formula & space group & functional & remark & result & experiment \\
\hline
SrSiO3 & P-1 & HSE06 & - & calculated smallest valence-to-conduction band separation at the same k-point 6.19 eV & - \\
Rb2Sn2O3 & R-3m & HSE06 & - & calculated smallest valence-to-conduction band separation at the same k-point 1.65 eV & - \\
baddeleyite-type NbON & - & HSE06 & - & calculated smallest valence-to-conduction band separation at the same k-point 2.86 eV & NbON (P21/c): optical gap 2.1 eV (at an unstated temperature, on a film) \\
Ca4Ta2O9 & P-3c1 & HSE06 & - & calculated smallest valence-to-conduction band separation at the same k-point 6.30 eV; theoretical density 5.47 g/cm³; energy above the convex hull of competing phases -33 meV per atom & - \\
Li2ZrN2 & P-3m1 & HSE06 & - & calculated smallest valence-to-conduction band separation at the same k-point 3.59 eV; bandgap calculated with spin–orbit coupling (SOC) 2.80 eV; theoretical density 4.42 g/cm³; energy above the convex hull of competing phases -115 meV per atom & - \\
CaNiGe2O6 & C2/c & r²SCAN+U & - & calculated smallest valence-to-conduction band separation at the same k-point 3.31 eV; bandgap calculated with spin–orbit coupling (SOC) 3.31 eV & - \\
Cu3In2GaSe6 & C2 & HSE06 & - & calculated smallest valence-to-conduction band separation at the same k-point 1.00 eV; theoretical density 5.57 g/cm³; energy above the convex hull of competing phases 3 meV per atom & - \\
PrHfF7 & P2_1 & r²SCAN0 & 4f levels left out & calculated smallest valence-to-conduction band separation at the same k-point 10.43 eV & - \\
HgGaSbTe & R3m & HSEsol & - & calculated smallest valence-to-conduction band separation at the same k-point 0.26 eV; bandgap calculated with spin–orbit coupling (SOC) 0.00 eV; theoretical density 7.01 g/cm³; energy above the convex hull of competing phases 8 meV per atom & - \\
V3MoO6 & R3 & HSE06 & - & calculated smallest valence-to-conduction band separation at the same k-point 1.79 eV & - \\
Mg2NbN3 & C2/c & HSE06 & - & calculated smallest valence-to-conduction band separation at the same k-point 3.02 eV & - \\
KSnO2 & P-1 & HSE06 & - & calculated smallest valence-to-conduction band separation at the same k-point 3.84 eV; bandgap calculated with spin–orbit coupling (SOC) 3.63 eV & - \\
double perovskite Sr2ScTaO6 & P2_1/c & HSE06 & - & calculated smallest valence-to-conduction band separation at the same k-point 5.16 eV & - \\
MgCd2ZnTe4 & I-4 & HSE06 & - & calculated smallest valence-to-conduction band separation at the same k-point 2.14 eV & - \\
Ga2S3 & P-3m1 & HSE06+D3 & - & calculated smallest valence-to-conduction band separation at the same k-point 2.84 eV; theoretical density 4.00 g/cm³; energy above the convex hull of competing phases 59 meV per atom & Ga2S3 (Cc): band gap 3.2 eV; Ga2S3 (α, monoclinic, Cc): density 3.74 g/cm³ \\
dolomite-type MgSn(BO3)2 & - & HSE06 & - & calculated smallest valence-to-conduction band separation at the same k-point 6.00 eV; bandgap calculated with spin–orbit coupling (SOC) 5.90 eV; theoretical density 4.51 g/cm³; energy above the convex hull of competing phases -6 meV per atom & - \\